First-principles data

1. trigonal Se in P3221, -0.8% biaxial strain in the (10-10) plane: PBE+D3(BJ) atomic volume 24.1 Å^3/atom; vs experiment: unstrained Se (P3121): volume 26.10 Å³/atom (diffraction)
2. TaVN2 in P-6: DFT-PBE atomic volume 10.5 Å^3/atom
3. Ag3ScF2Cl4 in I4/mmm: DFT-PBE atomic volume 29.0 Å^3/atom
4. NbMo3S8 in Imm2, orthorhombic, ε_[100] = -1.6%, uniaxial: PBE+D3(BJ) atomic volume 17.3 Å^3/atom